[r2SCAN] tausonite (SrTiO3), -0.75% biaxial strain in the (001) plane: CBM effective mass = 0.60 m0; vs measured: SrTiO3 (Pm-3m): electron mass = 1.8 mₑ (roughly, a density-of-states mass, at light doping, below 9 K, from the electronic specific heat, on Nb-doped single crystals)
[PBEsol] GaSc5N6 (gallium scandium nitride) (space group P-6m2, No. 187), +3% uniaxial strain along [0001]: CBM effective mass = 0.53 m0
[PBE] tetrarooseveltite (BiAsO4), +1% biaxial strain in the (001) plane: CBM effective mass = 0.57 m0
[PBEsol+D3(BJ)] LaSO (space group Cmce, No. 64), +0.75% uniaxial strain along [100]: CBM effective mass = 0.63 m0
[PBE+D3(BJ)] BeHgZn2Te4 (beryllium mercury zinc telluride) (space group C2, No. 5), +2.4% biaxial strain in the (001) plane: CBM effective mass = 0.08 m0
[RPBE] α-berlinite (AlPO4), at 15 GPa: CBM effective mass = 0.47 m0
[PBE+D3(BJ)] CsK3Cl4 (cesium potassium chloride) (space group R-3m, No. 166): CBM effective mass = 0.44 m0
[r2SCAN] Ti3SiC4 (space group P-43m, No. 215): CBM effective mass = 0.78 m0
[GLLB-SC] KSrCO3F (space group P-6m2, No. 187), +2% biaxial strain in the (0001) plane: CBM effective mass = 0.65 m0
[PBE] rhombohedral CsGeCl3 (space group R3m, No. 160): CBM effective mass = 0.40 m0
[PBE] ScGa2AlO6 (scandium gallium aluminum oxide) (space group R3, No. 146): CBM effective mass = 0.35 m0
[r2SCAN+SOC] orthorhombic ε-Ga2O3: CBM effective mass = 0.26 m0; vs measured: Ga2O3 (β, C2/m): electron mass = 0.28 m_e (single crystal, approximate)